monoclinic HfO$_{2}$ by HSE -> calculated E$_{g}$ (direct) 5.77 eV [measured: smallest direct gap 5.61 eV (monoclinic, powder, 300 K, diffuse reflectance)]
BeGeN$_{2}$ (Pna2$_{1}$) by r²SCAN+rVV10 -> calculated E$_{g}$ (direct) 4.05 eV [measured: BeGeN2 (Pmc21): band gap 4.9 eV (powder, diffuse reflectance)]
AgGaS$_{3}$Zn(310) slab (C222$_{1}$) by r²SCAN -> specific surface energy 0.46 J/m2
Br$_{16}$Ge$_{5}$Mn$_{3}$ (Cm) by HSE -> calculated band-gap energy 3.63 eV
Si$_{3}$Ti$_{4}$V(210) slab (I4/mcm) by r²SCAN -> specific surface energy 2.47 J/m2
Mg$_{2}$SSe$_{2}$Zn (Cmc2$_{1}$) by r²SCAN -> cell volume per atom 23.9 A^3/atom
CrCuP$_{2}$Se$_{6}$ (P2$_{1}$/c) by r²SCAN+rVV10 (remark: the magnetic order is undecided) -> net magnetic moment μ 0.30 μ_B/atom
O$_{32}$SbSi$_{7}$Zr$_{8}$ (I-4) by PBE0 -> mass density 5.37 g/cc, decomposition energy (negative if stable) 127 meV per atom
As$_{2}$O$_{9}$Zn$_{4}$(11-1) slab (P2$_{1}$/c) by the study of adsorption in HSE06 (starting from r²SCAN's structures) -> OH adsorption energy (HSE06) 2.37 eV
BeO$_{4}$Zn$_{3}$ (I-42m), substitutional Ag impurity at the Zn site (Ag$_\text{Zn}$) by the study of a defect (r²SCAN, against HSE06's band edges) -> formation energy of the defect with the Fermi level at mid-gap, under growth conditions that favour it 1.58 eV
wolframite InTaO4 (P2/c), ion: O, by: vacancy, directions: 1 by r²SCAN (on a learned potential's structures, which DFT didn't relax again where its forces were small, with any size correction from that potential's own relaxations) -> activation energy for oxygen migration by the vacancy mechanism along the most favourable path 1.11 eV
Ag$_{13}$Ga$_{5}$(11-3) slab (Pm) by r²SCAN (remark: on the AgGa side of (11−3), O next to Ag, H to Ag and Ga) -> DFT-r2SCAN reaction barrier for H$_{2}$O dissociation from the adsorbed molecular precursor 1.19 eV, ΔE‡_diss from H$_{2}$O(g) (r²SCAN) 0.85 eV, E$_{FS}$(H$_{2}$O dissociation, adjacent fragments, r²SCAN) 0.41 eV, E$_{TS}$ for H$_{2}$O dissociation in r2SCAN 0.852 eV
ordered YSe$_{0.5}$S$_{0.5}$ (R3m) by r²SCAN -> shear modulus G 54 GPa, elastic modulus 135 GPa
HfNiRh$_{2}$ (P4/mmm) by r²SCAN -> heat of formation -0.71 eV atom⁻¹
NaNd$_{5}$Se$_{8}$ (I-4) by DD-r²SCANH (remark: 4f levels left out) -> DD-r²SCANH direct–fundamental gap difference E$_{g}$,dir − E$_{g}$ 0.00 eV
Hf$_{4}$N$_{4}$Ta (I4/m), interstitial Al atom (Al$_\text{i}$) by r²SCAN -> single-atom aluminum binding energy in the host -4.92 eV, voltage for inserting one aluminum atom -1.64 V, volume change on inserting one Al atom 15.6 Å^3, change in total magnetization of the cell upon insertion of one Al atom 0.00 μB